At the HSE06@PBE level, trigonal Al5GaN6 in P31m shows a calculated largest gap near EF of 5.132 eV and a calculated HOMO-LUMO energy gap ΔEHL of 5.132 eV. According to PBE0, copper substituting for zinc (Cu_Zn) in zincblende ZnS (25% Cu) (remark: doubtful: the cells may be in different spin or electronic states, so their differences needn't come from the stated change) has a calculated largest gap near EF of 3.073 eV. In the lab, undoped ZnS (zincblende, F-43m) shows a band gap of 3.54 eV (300 K, direct). At the r2SCAN level, trigonal ordered MgS0.5Te0.5 in P3m1 shows a calculated largest gap near EF of 2.148 eV and a calculated HOMO-LUMO energy gap ΔEHL of 2.148 eV. According to r²SCAN+D4, a neutral nitrogen vacancy defect (Vac_N) in rhombohedral Al3NO3 in R-3m (56-atom cell) has a calculated largest gap near EF of 2.787 eV and a calculated HOMO-LUMO energy gap ΔEHL of 0.880 eV. According to PBEsol, a neutral oxygen vacancy defect (Vac_O) in hexagonal GeO2 (27-atom cell) has a calculated largest gap near EF of 3.406 eV and a calculated HOMO-LUMO energy gap ΔEHL of 3.406 eV. When undoped GeO2 (hexagonal, quartz type, P3121) is measured, the band gap is 6.6 eV. At the mBJ level, rhombohedral NiO in R-3m shows a calculated largest gap near EF of 4.483 eV and a calculated HOMO-LUMO energy gap ΔEHL of 4.483 eV. When it is measured, the band gap is 4.0 eV (powder, O K-edge x-ray emission and absorption). At the HSE06@PBE level, tetragonal ordered KTa0.5Nb0.5O3 in P4/mmm shows a calculated largest gap near EF of 3.426 eV and a calculated HOMO-LUMO energy gap ΔEHL of 3.426 eV. In experiments on KTa0.5Nb0.5O3 (alloy), the band gap is 3.6 eV. According to LDA, trigonal In5AlP4As2 in P3m1 has a calculated largest gap near EF of 0.221 eV and a calculated HOMO-LUMO energy gap ΔEHL of 0.221 eV. According to PBE+D3(BJ), mercury substituting for aluminum (Hg_Al) (site 1 of 4) in trigonal InAl2N3 in P3m1 (1 in 12) has a calculated largest gap near EF of 0.964 eV and a calculated HOMO-LUMO energy gap ΔEHL of 0.000 eV. According to mBJ, a neutral nitrogen vacancy defect (Vac_N) (next to 1 Al) in monoclinic Y2Sc2AlN5 in Cm (30-atom cell) (remark: doubtful) has a calculated largest gap near EF of 0.556 eV. According to r²SCAN+D3(BJ), chlorine substituting for fluorine (Cl_F) (next to 3 F, 1 Lu, 3 O and 3 Y) in rhombohedral LuYO2F2 in R3m (1 in 8) (remark: doubtful: it relaxed to a cell whose proportions differ from the given one's by over 8%) has a calculated largest gap near EF of 5.488 eV and a calculated HOMO-LUMO energy gap ΔEHL of 5.488 eV. According to HSE06@PBE, a neutral aluminum vacancy defect (Vac_Al) in tetragonal Al2AsPO8 in I-4 (24-atom cell) has a calculated largest gap near EF of 3.028 eV, a calculated HOMO-LUMO energy gap ΔEHL of 1.884 eV, a net spin magnetic moment per cell of 3 μ_B and a highest spin magnetic moment among all atomic sites of 0.452 μ_B. At the rev-vdW-DF2 level, Al substituting for Si (site 2 of 2) in SnSi3Ge4 in Pmm2 (1 in 12) shows a calculated largest gap near EF of 0.241 eV and a calculated HOMO-LUMO energy gap ΔEHL of 0.000 eV. According to PBE, a neutral Ga-on-Al antisite in GaAlO3 in R32 (40-atom cell) has a calculated largest gap near EF of 3.666 eV and a calculated HOMO-LUMO energy gap ΔEHL of 3.666 eV. In the lab, GaAlO3 (alloy, R-3c) shows a band gap of 6.45 eV (film, XPS energy-loss onset). At the HSE06 level, a freestanding sheet of HfZr2S6 shows a calculated largest gap near EF of 1.979 eV and a calculated HOMO-LUMO energy gap ΔEHL of 1.979 eV. At the PBEsol level, InGa4N5 in I-4 shows a calculated largest gap near EF of 1.171 eV and a calculated HOMO-LUMO energy gap ΔEHL of 1.171 eV. As measured, InGa4N5 (alloy, P63mc) has a band gap of 2.66 eV (film, 45 nm, band-edge photoluminescence peak). According to r2SCAN, tellurium substituting for sulfur (Te_S) (site 2 of 5) in rhombohedral ordered Mg0.2Cd0.4Zn0.4S in R3m (1 in 20) has a calculated largest gap near EF of 1.962 eV and a calculated HOMO-LUMO energy gap ΔEHL of 1.962 eV. According to TPSS, chalcopyrite MgSnAs2 in I-42d has a calculated largest gap near EF of 0.571 eV and a calculated HOMO-LUMO energy gap ΔEHL of 0.571 eV. At the r²SCANh level, orthorhombic Li2TiO3 in Immm shows a calculated largest gap near EF of 3.377 eV and a calculated HOMO-LUMO energy gap ΔEHL of 3.377 eV. At the PBEsol+D3 level, antimony substituting for cadmium (Sb_Cd) in monoclinic MgCd2Zn3O6 in C2 (25% Sb) shows a calculated largest gap near EF of 0.927 eV and a calculated HOMO-LUMO energy gap ΔEHL of 0.000 eV. At the SCAN level, nitrogen substituting for oxygen (N_O) (next to 1 Ga and 3 Mg) in rhombohedral AlGaMgO4 in R3m (25% N) shows a calculated largest gap near EF of 1.321 eV and a calculated HOMO-LUMO energy gap ΔEHL of 0.000 eV. At the PBE level, Sn substituting for In (site 2 of 2) in In3GaP4 in Amm2 (1 in 12) shows a calculated largest gap near EF of 0.564 eV and a calculated HOMO-LUMO energy gap ΔEHL of 0.000 eV. Experimentally, In0.75Ga0.25P (P63mc) has a band gap of 1.6 eV (nanostructure, 10 K, photoluminescence assigned to band-to-band emission). According to PBEsol0, trigonal ordered Si0.5Ge0.5 in P3m1 has a calculated largest gap near EF of 1.543 eV and a calculated HOMO-LUMO energy gap ΔEHL of 1.543 eV. As measured, Si0.5Ge0.5 (alloy, amorphous) has an optical gap of 1.45 eV (film, hydrogenated a-Si,Ge:H, about 50 at.% Ge, glow discharge, Tauc plot). According to HSE06, hexagonal WSTe in P-6m2 has a calculated largest gap near EF of 0.201 eV and a calculated HOMO-LUMO energy gap ΔEHL of 0.201 eV. At the PBEsol0 level, cubic CaF2 shows a calculated largest gap near EF of 10.10 eV and a calculated HOMO-LUMO energy gap ΔEHL of 10.10 eV. In the lab, it shows a band gap of 12.0 eV. At the r²SCAN0 level, tetragonal ordered Hf0.5Zr0.5O2 in P-4m2 shows a calculated largest gap near EF of 7.050 eV and a calculated HOMO-LUMO energy gap ΔEHL of 7.050 eV. At the PBEsol level, a neutral aluminum vacancy defect (Vac_Al) in rhombohedral ordered Sc0.75Al0.25N in R-3m (32-atom cell) (remark: doubtful: the moment doesn't fit the electron count, so bands are partly filled on this k-mesh) shows a calculated largest gap near EF of 0.393 eV and a calculated HOMO-LUMO energy gap ΔEHL of 0.000 eV. At the mBJ level, Ga2AlAs3 in P3m1 shows a calculated largest gap near EF of 1.678 eV and a calculated HOMO-LUMO energy gap ΔEHL of 1.678 eV. At the HSE06 level, the neutral vacancy (Vac_Se) in trigonal Se in P3_121 (27-atom cell) (remark: doubtful: a missing or small moment may come from starting with too little spin, or none) shows a calculated largest gap near EF of 0.565 eV, a calculated HOMO-LUMO energy gap ΔEHL of 0.000 eV, a net spin magnetic moment per cell of 0.000 μ_B and a highest spin magnetic moment among all atomic sites of 0.000 μ_B. In experiments on undoped Se (hexagonal, P3121), the band gap is 1.74 eV (300 K, direct). At the LDA level, a neutral phosphorus vacancy defect (Vac_P) in rhombohedral ordered InP0.5As0.5 in R3m (28-atom cell) shows a calculated largest gap near EF of 0.392 eV and a calculated HOMO-LUMO energy gap ΔEHL of 0.000 eV. At the HSEsol level, a neutral phosphorus antisite on the mercury site (P_Hg) in monoclinic HgP4 in P2_1/c (40-atom cell) (remark: doubtful) shows a calculated largest gap near EF of 0.643 eV. According to PBE, a neutral germanium antisite on the silicon site (Ge_Si) in monoclinic GeSiN2O in Cc (30-atom cell) has a calculated largest gap near EF of 3.947 eV and a calculated HOMO-LUMO energy gap ΔEHL of 3.947 eV.